First-principles data

r²SCAN gives ordered ZnS0.25Se0.75 in P3m1 a volume per atom of 22 Å^3/atom.

GGA-PBEsol gives La2AgC (lanthanum silver carbide) in R-3m a volume per atom of 24 Å^3/atom.

r²SCAN predicts that NbTa3CN3 in P3m1 has a volume per atom of 11 Å^3/atom.

GGA-PBEsol predicts that NbSbP2O10 in P4mm (under biaxial strain of +0.8% in the (001) plane) has a volume per atom of 12 Å^3/atom.

WC predicts that AuBiS2 (gold bismuth sulfide) in R-3m has a volume per atom of 29 Å^3/atom.

LDA predicts that NiAl in Pmmn has a volume per atom of 12 Å^3/atom. When NiAl (Pm-3m) is measured, the volume is 11.96 Å³/atom (diffraction).

r²SCAN predicts that CaCu2Te2 in P-3m1 has a volume per atom of 24 Å^3/atom.

HSEsol predicts that RbIBr2 in R-3m has a volume per atom of 37 Å^3/atom.

PET-OMat-S (machine-learned potential) gives K3Sc3Te5Se in Cm a volume per atom of 32 Å^3/atom.

HSE predicts that BaCu4As2 in R-3m has a volume per atom of 18 Å^3/atom. Experiment gives it a volume of 18.09 Å³/atom (diffraction).

GGA-PBEsol predicts that TaAsS in P21/c has a volume per atom of 18 Å^3/atom.

HSE gives Zr4AlC2Sb in P-6m2 a volume per atom of 17 Å^3/atom.

HSE gives TiCuIn in P63/mmc a volume per atom of 17 Å^3/atom.

mBEEF predicts that Sr2RuH6 in Fm-3m has a volume per atom of 12 Å^3/atom. In experiments on it, the volume is 12.19 Å³/atom (diffraction).

CAM-B3LYP predicts that ordered MgS0.5Te0.5 in P3m1 has a volume per atom of 28 Å^3/atom.

GGA-PBEsol predicts that rocksalt GaN has a volume per atom of 9 Å^3/atom. As measured, GaN (P63mc) has a volume of 11.52 Å³/atom (diffraction).

HSE predicts that the Nb-Ru-Ir compound Nb3Ru4Ir in I4/mmm has a volume per atom of 15 Å^3/atom.

GGA-PBEsol gives Ca2SnTe3 in P-3m1 (remark: doubtful: it relaxed to a cell whose proportions differ from the given one's by over 8%) a volume per atom of 31 Å^3/atom.

r²SCAN predicts that ordered Ga0.25In0.75As in P2/m (under an applied pressure of 3 GPa) has a volume per atom of 21 Å^3/atom.

HSE gives RbInSe (rubidium indium selenide) in P21/m a volume per atom of 34 Å^3/atom.

LDA predicts that Mg2CdZnO4 in P-4m2 has a volume per atom of 12 Å^3/atom.

r²SCAN predicts that Na2YGaS4 (sodium yttrium gallium sulfide) in I-4 has a volume per atom of 26 Å^3/atom.

r²SCAN gives RbLiCaTe2 (rubidium lithium calcium telluride) in I-4m2 a volume per atom of 37 Å^3/atom.

r2SCAN+D4 gives CaHOF in R3m (under biaxial strain of -0.8% in the (0001) plane) a volume per atom of 13 Å^3/atom.

r²SCAN gives the Rh-Ni-Zn compound RhNi2Zn3 in P4/mmm a volume per atom of 12 Å^3/atom.

r²SCAN predicts that NaEuS2 (sodium europium sulfide) in R-3m has a volume per atom of 24 Å^3/atom.

PET-OMat-S (machine-learned potential) predicts that ordered ScTiSi0.75Ge0.25 in I4mm has a volume per atom of 18 Å^3/atom.

r²SCAN predicts that MgTe (magnesium telluride) in R3m has a volume per atom of 34 Å^3/atom. As measured, MgTe (P63mc) has a volume of 32.42 Å³/atom (diffraction).

HSE gives the Y-Ru-Ir compound YRuIr in Imma (under biaxial strain of +1.5% in the (001) plane) a volume per atom of 18 Å^3/atom.

GGA-PBEsol gives Rb2CaMgF6 (rubidium calcium magnesium fluoride) in Fm-3m (under an applied pressure of 3 GPa) a volume per atom of 15 Å^3/atom.

r²SCAN predicts that Zr2PdNiCu2In2 in P-4m2 has a volume per atom of 16 Å^3/atom.

HSE predicts that MgMo2O4 (magnesium molybdenum oxide) in Fd-3m (under an applied pressure of 12 GPa) has a volume per atom of 10 Å^3/atom.